Simulation summary

ZrMo2O8 in P-3m1, +2% [1-100] uniaxial strain; AK13 (remark: doubtful); reciprocal of the direction-averaged inverse hole effective mass 4.831 mₑ
Sn2BiSbSe2S3 in Cm; PBEsol; reflectance R at λ = 589 nm 55.13 %; real refractive index (589 nm) 4.036; imaginary part of the refractive index at 589 nm 3.258; real refractive index (193 nm) 1.115; imaginary part of the refractive index at 193 nm 1.564
C7H11NO5 in P-1, +2% [010] uniaxial strain; r²SCAN+D3(BJ); strain energy 0.130 meV/atom; uniaxial normal stress (compression negative) 0.252 GPa
EuPd2Si2 in P4/nmm; PBEsol+U; average DOS within approximately ±0.2 eV of the Fermi level 0.496 states/eV per atom; spin polarisation near the Fermi level 4.90 %; highest spin moment of any atom 6.683 Bohr magnetons
epsilon-Ti2N in P42/mnm, -4.5% uniaxial strain along [001]; r²SCAN+D3(BJ); average DOS within approximately ±0.2 eV of the Fermi level 0.437 states/eV per atom; strain energy 36.54 meV/atom; uniaxial normal stress (compression negative) -22.09 GPa
FeTi2Ga2 in P4/mbm; r2SCAN (remark: doubtful); volume per atom 15 Å3/atom
UAu2 in P6/mmm; PBEsol (remark: not the ground state; without LO-TO splitting); top zone-centre optical mode 147 1/cm
NaHTe in P4/nmm; r²SCAN+D4; volume per atom 26 Å3/atom
chalcopyrite CdSnAs2, +1% [100] uniaxial strain; PBEsol; calculated energy band gap 0.0 eV [experiment: unstrained CdSnAs2 (chalcopyrite, I-42d): band gap 0.26 eV (0 K)]
Mg3ZnSeS2Te in C2; Hartree-Fock (remark: doubtful: it includes the strain energy of another functional's geometry); relative energy vs. the Pmm2 ordering with 57% heteroatomic pairs -2.703 meV/atom
Si3GeC4 in Cm, Cm configuration, 38% heteroatomic pairs; PBEsol; volume per atom 11 Å3/atom
LaCrH6 in R-3m; MACE-MPA-0 (machine-learned potential) (remark: not the ground state); modulus of rigidity (Hill average) 26.96 GPa; polycrystalline Young's modulus (Hill) 69.51 GPa; second-order elastic constant C11 142.7 GPa; second-order elastic constant C12 42.46 GPa; second-order elastic constant C13 32.06 GPa; second-order elastic constant C33 54.67 GPa
Nb12O29 in C2/m, -1.6% biaxial strain in the (100) plane; SevenNet-l3i5 (machine-learned potential); volume per atom 14 Å3/atom [experiment: unstrained Nb12O29 (C2/m): volume 13.96 Å³/atom (diffraction)]
InHOSe in P21/m; SevenNet-0 (machine-learned potential); bulk modulus 36 GPa
MgScHf in I4mm; r2SCAN; theoretical density 5.997 g/cm3; mean NN distance 3.117 Å; a-axis lattice constant 3.210 Å; lattice parameter c 13.32 Å; avg. NN distance at the Hf site (12 neighbors) 3.159 Å
MoRhCoCu in F-43m; r2SCAN (remark: not the ground state); magnetization M 0.3 μB per atom
Ag3AuHg2O8 in P-1, +2% uniaxial strain along [100], other dimensions held; SevenNet-0 (machine-learned potential); strain energy 1.859 meV/atom; uniaxial normal stress (compression negative) 2.116 GPa
NbCo3Ti2 in P4/mmm; GAM; calculated energy band gap 0.0 eV
HfTi7O16 in P1, -1% uniaxial strain along [001]; HSE06; calculated min. direct gap 3.921 eV
SC16 GaAs in Pa-3, +2% [110] uniaxial strain; HSE06; calculated energy band gap 0.0 eV [experiment: unstrained GaAs (F-43m): band gap 1.42 eV (300 K, bulk)]
HfRuGe in Pnma; AM05; average DOS within approximately ±0.4 eV of the Fermi level 0.442 states/eV per atom
La4Y4SnGe3C2 in Amm2; MACE-MPA-0 (machine-learned potential); modulus of rigidity (Hill average) 36.32 GPa; polycrystalline Young's modulus (Hill) 90.16 GPa; Poisson's ratio (Hill) 0.241; speed of sound (longitudinal, polycrystalline) 4.311 km/s; polycrystalline shear wave velocity 2.518 km/s; elastic Debye temperature θD 279.5 K
In3Y4BN8 in P3m1; HLE17; reciprocal of the direction-averaged inverse hole effective mass 0.316 mₑ
Rb2CoF4 in I4/mmm, FM state; PBEsol; a-axis lattice constant 4.094 Å; lattice parameter c 13.66 Å; theoretical density 4.435 g/cm3; mean NN distance 2.258 Å [experiment: Rb2CoF4 (K2NiF4 type, I4/mmm): a = 4.135, c = 13.67 Å]